Task: estimate the HSE06 result for YLu (P-6m2) (1 + 1 superlattice).
Answer: volume 32.1 A^3/atom

Task: estimate the PET-MAD-S 1.6 (machine-learned potential) result for Sn4SSeTe2 (R-3m).
Answer: volume 29.2 A^3/atom

Task: estimate the r²SCAN result for 2H-AlAuO2.
Answer: volume 10.8 A^3/atom

Task: estimate the SOGGA result for AgIn3SbAsSe2 (Pmm2) (3 + 3 superlattice).
Answer: volume 29.0 A^3/atom

Q: What does PET-OMat-S (machine-learned potential) give for RuNiAu2 (P4mm)?
A: The volume is 15.1 A^3/atom.

Task: estimate the GGA-PBEsol result for the Cr-Ni compound CrNi4 (I4/m, no. 87).
Answer: volume 10.4 A^3/atom

Task: estimate the MACE-MPA-0 (machine-learned potential) result for K6OSeS (P3m1, no. 156) (m/n superlattice, m = 1, n = 1).
Answer: volume 28.5 A^3/atom

Task: estimate the MACE-MPA-0 (machine-learned potential) result for rutile-type zirconia.
Answer: volume 13.3 A^3/atom
In experiments on ZrO2 (P21/c), the volume is 11.70 Å³/atom (diffraction).

Q: What does r²SCAN give for the niobium vanadium rhenium boride NbVRe2B4 (Amm2, no. 38)?
A: The volume is 10.0 A^3/atom.

Task: estimate the GGA-PBEsol result for Co4Mn2GaSi (P4/mmm) (1 + 1 superlattice).
Answer: volume 10.9 A^3/atom

Task: estimate the HSE06 result for hcp silver.
Answer: volume 17.7 A^3/atom
In the lab, it shows a volume of 17.81 Å³/atom (diffraction).

Q: What does GGA-PBEsol give for AlInCu2S2Se2 (P1, no. 1)?
A: The volume is 20.9 A^3/atom.

Task: estimate the PET-OMat-S (machine-learned potential) result for tetragonal YC2 (I4/mmm).
Answer: volume 14.0 A^3/atom
Experimentally, YC2 (I4/mmm) has a volume of 13.95 Å³/atom (diffraction).

Task: estimate the HISS result for the tantalum niobium nitride TaNbN2 (Pmma, no. 51) (m/n superlattice, m = 1, n = 1).
Answer: volume 10.4 A^3/atom

Task: estimate the r²SCAN result for the La-W-Fe compound LaWFe (Imma, no. 74).
Answer: volume 18.7 A^3/atom

Q: What does r2SCAN0 give for wurtzite indium arsenide?
A: The volume is 27.8 A^3/atom.
Experiment gives InAs (F-43m) a volume of 27.79 Å³/atom (diffraction).